DFT results

tetragonal Pt2Fe3 in I4/mmm, No. 139 was studied in PET-OMat-S (machine-learned potential), where its atomic volume equals 13.7 Å^3/atom.

triclinic Ga3AlAs2Sb2 in P1, No. 1 (P1 atomic arrangement with 46% mixed pairs) was studied in PBE, where its formation energy from the elements equals -0.23 eV/atom.

Measurements on Zr (P63/mmc) find a volume of 23.28 Å³/atom (diffraction). Within r²SCAN, alpha-zirconium in P63/mmc, No. 194 is found to have an atomic volume of 23.5 Å^3/atom.

trigonal Sn2GeSeTe2 in P-3m1, No. 164 was studied in PBE, where its atomic volume equals 29.6 Å^3/atom.

Within PBEsol, tetragonal V2GdPbO5 in P4/mmm, No. 123 (remark: doubtful) is found to have an average DOS within approximately ±0.2 eV of the Fermi level of 0.567 states/eV per atom, a DOS spin polarization near EF of -49.41 % and a max. atomic spin moment ms of 6.691 μ_B.

In the lab, unstrained CuCl (F-43m) shows a band gap of 3.4 eV. Within GW (G0W0 from LDA), wurtzite cuprous chloride (-1% isotropic strain within the (0001) plane) is found to have a calculated lowest direct band-gap energy E_dir of 1.575 eV.

tetragonal RuMnLaSi2 in I-4m2, No. 119 (uniaxially strained by +3% along [100], zero transverse strain) was studied in PBEsol, where its average DOS within approximately ±0.2 eV of the Fermi level equals 0.511 states/eV per atom, its DOS spin polarization near EF equals -8.69 %, its max. atomic spin moment ms equals 2.479 μ_B, its energy relative to the unstrained structure equals 10.26 meV atom⁻¹ and its longitudinal stress in uniaxial tension (+) or compression (−) equals 6.428 GPa.

tetragonal Zr2SrBaO6 in P4/mmm, No. 123 was studied in LDA, where its calculated lowest direct band-gap energy E_dir equals 3.399 eV.